## LaInZnTe3 (space group Cmcm, orthorhombic)
r2SCAN results
unit-cell edge length a: 4.471 Å
unit-cell parameter b: 15.21 Å
lattice parameter c: 12.12 Å

## In5PAs2Sb2 (space group Imm2), (100) surface, 6.6 Å film
r2SCAN+SOC results
remark: doubtful: it includes the strain energy of another functional's geometry
specific surface energy: 0.55 J m⁻²

## RbKN6 (space group I422, tetragonal)
r2SCAN results
directionally averaged hole effective mass (harmonic mean): 1.714 m_0
shear modulus (VRH average): 11.79 GPa
Hill-averaged Young's modulus: 30.19 GPa
enthalpy of mixing ΔH_mix from the I4/mcm end members KN3 and RbN3: 5.160 meV per atom
Poisson's ratio (Voigt–Reuss–Hill average): 0.280
longitudinal wave velocity of the polycrystalline aggregate: 3.947 km s⁻¹

## Cs2TlTiCl6 (space group R-3, rhombohedral), neutral Cs vacancy, 30-atom simulation cell
HSE06 results
computed HOMO-LUMO gap: 0.246 eV
M_tot per cell: 2 μB
largest atomic spin magnetic moment: 0.893 μB

## YRh2As2 (space group P4/nmm, tetragonal)
PET-MAD-S 1.6 (machine-learned potential) results
lowest zone-center optical phonon frequency (negative if imaginary): 62.06 cm⁻¹

## (100) TaSiP surface (space group P4/nmm, tetragonal), 10.2 Å slab
r2SCAN results
mean nearest-neighbour distance: 2.503 Å
z_max − z_min of the slab's atomic positions: 8.710 Å
smallest interatomic separation: 2.428 Å

## SrCoO2Br (space group Cmcm), neutral Li interstitial, 30-atom cell
PBEsol results
D(E) averaged from about 0.4 eV below to about 0.4 eV above E_F: 0.450 states/eV per atom
spin polarization near the Fermi level: -98.23 %
M_tot per cell: 11 μB
largest atomic spin magnetic moment: 1.467 μB

## Mg3Y3RhCuZn (space group P3, trigonal), neutral Rh antisite on the Mg site, 27-atom supercell, referenced to the pure elements
r2SCAN+SOC results
remark: doubtful: it includes the strain energy of another functional's geometry
defect formation energy: -0.47 eV

## ZrRhGa (space group P-62m, hexagonal), Sc incorporated on the Zr sublattice, with 16.7% scandium
MN15-L results
remark: doubtful: the cell's symmetry or starting geometry may have kept it from a lower structure
D(E) averaged from about 0.4 eV below to about 0.4 eV above E_F: 0.606 states/eV per atom

## (110) Nb5V surface (space group C2/m, monoclinic), 12.2 Å slab
HSE06 results
remark: doubtful: it includes the strain energy of another functional's geometry
specific surface energy: 2.44 J m⁻²

## Co2ZnGe (space group P4/mmm), (110) surface, 10.0 Å film
r2SCAN+rVV10 results
D(E) averaged from about 0.2 eV below to about 0.2 eV above E_F: 0.646 states/eV per atom

## GeSi2 (space group P63/mmc, hexagonal), Sb incorporated on the Ge sublattice, substituted fraction x = 1/12
rev-vdW-DF2 results
computed HOMO-LUMO gap: 0.000 eV

## InGaAlAs3 (space group C2, monoclinic), Sb incorporated on the As sublattice (next to 1 Al, 1 Ga and 2 In), substituted fraction x = 1/18
HSE06 results
substitution energy: 0.67 eV

## PdAg8 (space group I4/mmm, tetragonal)
r2SCAN results
density ρ: 10.52 g/cm^3
mean nearest-neighbour distance: 2.862 Å
unit-cell edge length a: 8.648 Å
lattice parameter c: 4.092 Å
average distance d_avg from Ag to the 12 nearest atoms: 2.888 Å

## (11-20) Ga4AlP5 surface (space group R3m, rhombohedral), 3.8 Å slab
r2SCAN results
specific surface energy: 0.74 J m⁻²

## Li2IrCl6 (space group R-3), sheet, 2 layers
r2SCAN+rVV10 results
mean nearest-neighbour distance: 2.369 Å
thickness t measured between outermost atomic centres: 8.273 Å
average interlayer spacing: 5.616 Å

## (001) HfTa5W6 surface (space group Immm, orthorhombic), 6.8 Å slab
LDA results
remark: doubtful: it includes the strain energy of another functional's geometry
specific surface energy: 3.51 J m⁻²

## (110) MgHf4Zr5 surface (space group P4/mmm, tetragonal), 8.9 Å slab
HSE06 results
D(E) averaged from about 0.2 eV below to about 0.2 eV above E_F: 0.885 states/eV per atom

## (11-20) Sn2Ge3SeTe4 surface (space group R3m, rhombohedral), 4.3 Å slab
PET-OMAD-S (machine-learned potential) results
specific surface energy: 0.26 J m⁻²

## EuSeO3Cl (space group Pnma, orthorhombic), Ga incorporated on the Se sublattice, substituted fraction x = 1/4
PBEsol results
unit-cell edge length a: 7.409 Å
unit-cell parameter b: 7.027 Å
lattice parameter c: 8.824 Å
average distance from the impurity site to the 3 nearest atoms: 1.827 Å
ΔV/V (per-atom volumes): 0.664 %

## Pt2AuCu9 (space group P4/mmm), neutral Pt vacancy, 48-atom cell
optPBE-vdW results
D(E) averaged from about 0.4 eV below to about 0.4 eV above E_F: 0.321 states/eV per atom

## Na2LaSbTeS3 (space group Pm, monoclinic)
r2SCAN results
E_form: -1.36 eV/atom

## NiB4O7 (space group Cmcm, orthorhombic), Ge incorporated on the B sublattice (site 2 of 2), with 12.5% germanium
TASK results
M_tot per cell: 3 μB
largest atomic spin magnetic moment: 1.427 μB

## Cr2FeGaN (space group P4/mmm, tetragonal), neutral Fe vacancy, 30-atom supercell, referenced to the pure elements
PBEsol results
remark: doubtful
defect formation energy: 0.80 eV

## V3Zn2N (space group P4132, cubic)
PBEsol results
atomic volume: 11.4 Å³ per atom

## CdHg6SeTe4S2 (space group Cm, monoclinic)
PET-OMat-S+D3(BJ) (machine-learned potential) results
E_form: -0.17 eV/atom

## Rb5CuSb2 (space group R-3m, rhombohedral)
PBEsol results
unit-cell edge length a: 6.127 Å
lattice parameter c: 28.55 Å

## (11-20) Nb4C2SiGe surface (space group P-6m2, hexagonal), 4.8 Å slab
HISS results
D(E) averaged from about 0.2 eV below to about 0.2 eV above E_F: 0.259 states/eV per atom

## Pt9Sn2Sb (space group P4/mmm, tetragonal), Al incorporated on the Pt sublattice (site 2 of 4), substituted fraction x = 1/18
r2SCAN results
D(E) averaged from about 0.4 eV below to about 0.4 eV above E_F: 0.450 states/eV per atom

## CdHg4Te5 (space group Imm2, orthorhombic)
HSE06 results
computed electronic band gap: 0.17 eV
measured: CdHg4Te5 (alloy, F-43m): band gap = 0.15 eV (295 K, standard empirical value)

## TaNb2W2Mo (space group Amm2, orthorhombic), neutral Nb vacancy (14-fold site), 24-atom supercell, referenced to the pure elements
r2SCAN+SOC results
defect formation energy: 3.52 eV

## La4Al3GaO12 (space group P-1, triclinic)
r2SCAN results
remark: doubtful: the cell is unstable against strain in DFT
shear modulus (VRH average): 89.58 GPa
Hill-averaged Young's modulus: 233.4 GPa
Poisson's ratio (Voigt–Reuss–Hill average): 0.303
longitudinal wave velocity of the polycrystalline aggregate: 6.873 km s⁻¹
transverse sound velocity v_t of the polycrystalline aggregate: 3.656 km s⁻¹
Debye temperature from elastic constants: 544.8 K